DFT results

Task: estimate the optB88-vdW result for a sheet of 2H-SnS2 (P-3m1) (3 layers).
Answer: calculated smallest direct gap 1.674 eV
As measured, bulk SnS2 (P-3m1) has a smallest direct gap of 2.88 eV (optical measurement).

Q: What does r2SCAN give for Ti2TaNbAl12 (Pmmm)?
A: The density of states within about 0.4 eV of the Fermi level is 0.289 states/eV per atom.

Task: estimate the PBE+D3(BJ) result for a 2D slab of 2H β-gallium selenide (layer count 1).
Answer: mean electron mass 0.16 m_e

Q: What does r2SCAN give for P on the As site (P_As) in lautite (CuAsS) (P doping level: 12.5%)?
A: The lattice constant a is 11.31 Å, the lattice constant b is 3.747 Å, the lattice constant c is 5.389 Å, the mean distance from the doped site to its 4 nearest neighbours is 2.302 Å and the change in volume per atom is -1.223 %.

Q: What does LDA give for a trigonal ordered InAs0.5P0.5(11-20) slab (P3m1, #156) (film 6.3 angstroms in thickness)?
A: The surface energy is 0.67 J/m2.

Q: What does PBE give for a neutral B-site vacancy (V_B) in Cr23C6-type Co23B6 (periodic cell with 29 atoms)?
A: The density of states within about 0.4 eV of the Fermi level is 1.119 states/eV per atom, the spin polarisation near the Fermi level is -63.49 % and the largest spin moment on one atom is 1.974 μB.

Q: What does PBEsol give for a monoclinic lithium zirconate(010) slab (film 4.5 angstroms in thickness)?
A: The electron affinity is 2.93 eV.

Task: estimate the HSE06 result for a slab cut parallel to the (001) plane of hafnium palladium silicide (HfPdSi) (t ≈ 11 Å, outermost Si atoms replaced with Pb).
Answer: calculated band gap 0.00 eV

Task: estimate the HSE06@PBE result for the (010) surface of Mg3Zn2O5 (Immm) (8.6 Å film).
Answer: calculated band gap 4.03 eV

Task: estimate the LAK result for a trigonal CaGaGeH(11-20) slab (P3m1, #156) (film 6.2 angstroms in thickness).
Answer: ionization energy 4.25 eV

Task: estimate the r2SCAN result for the (10-10) facet of trigonal lithium aluminum gallium oxide (Li3Al2GaO6) (P31m, #157) (film 4.6 angstroms in thickness).
Answer: electron affinity 3.51 eV

Task: estimate the MACE-MPA-0 (machine-learned potential) result for a neutral Ti-on-Mo antisite defect (Ti_Mo) in trigonal TiMoS2Se2 (P3m1, #156) (supercell size: 24 atoms, reference: pure elements) (remark: doubtful: it includes the strain energy of another functional's geometry).
Answer: defect formation energy -0.95 eV